Ca2InNbO6 (P21/c); r2SCAN; calculated Eg 4.0 eV
KSbTe (P4/nmm); HSE06; calculated Eg 0.0 eV
ZnAl2Se4 (Fd-3m); HSE06; calculated Eg 2.5 eV; vs lab value: ZnAl2Se4 (I-4): band gap = 3.52 eV (13 K, optical energy gap)
Ta3SbS6 (Cm); HSE06; calculated Eg 0.4 eV
RaBaNH (R3̄m); G0W0 with spin-orbit coupling; calculated Eg 2.2 eV
Be3TiN3 (P-6m2); r2SCAN+rVV10; calculated Eg 0.0 eV
MoO3 (R3c); DD-r2SCANH with spin-orbit coupling; calculated Eg 4.1 eV; vs lab value: MoO3 (Pnma): band gap = 2.9 eV (crystalline)
Rh₅CdZnIn₃₇ (P1); r2SCAN; calculated Eg 0.0 eV
Sr₅Hg₇Ti₁₂O₃₆ (Immm); HSE06; calculated Eg 3.1 eV
Ni3Si7P10 (C2); r2SCAN; calculated Eg 0.0 eV
WMoS₄ (Cm); HSE06; calculated Eg 0.0 eV; vs lab value: WMoS4 (alloy, P63/mmc): band gap = 1.4 eV (photoluminescence at ambient conditions)
PtBr₂F₂ (Cmmm); r2SCAN+rVV10; calculated Eg 0.4 eV
Li₄BeP₂ (P4̄m2); HSE06; calculated Eg 1.9 eV
CdAuSeCl (C2/m); HSE06; calculated Eg 1.6 eV
zinc squarate (I4̄); HSE06; calculated Eg 3.5 eV
BeGa₂Te₄ (I4̄); G0W0 with spin-orbit coupling; calculated Eg 1.6 eV
RbYO₂ (P6₃/mmc); HSE06; calculated Eg 5.4 eV
BeI2Cl4 (P-4); HSE06; calculated Eg 3.2 eV
ZnBr₃Cl (Pmma); r2SCAN+rVV10; calculated Eg 1.5 eV
InGaS₂ (R3m); HSE06; calculated Eg 1.9 eV
manganese bismuth telluride (R3̄m); HSE06; calculated Eg 1.1 eV; vs lab value: band gap = 0.17 eV (single crystal, 30 K, infrared interband onset)
rhodium vanadate (Cmmm); HSE06; calculated Eg 0.0 eV
CdTi(BO₃)₂ (R3̄); r2SCAN; calculated Eg 3.2 eV
potassium tetrafluoroindate (Cmc2₁); HSE06; calculated Eg 6.5 eV
RhTeI (C2/m); HSE06; calculated Eg 1.0 eV
Ca6SiN2Se (Imm2); HSE06; calculated Eg 1.1 eV
KBeB₃N₄ (P6̄m2); r2SCAN; calculated Eg 2.7 eV
antifluorite potassium hexachloroplatinate(IV); HSE06; calculated Eg 3.1 eV
YGaAl (P-6m2); LDA; calculated Eg 0.0 eV
LiSr₃Pd₂H₉ (P4/mmm); r2SCAN; calculated Eg 0.0 eV
KTiO₂F (Pmma); HSE06; calculated Eg 3.7 eV
Rb2PbO3 (Cmc21); HSE06; calculated Eg 2.8 eV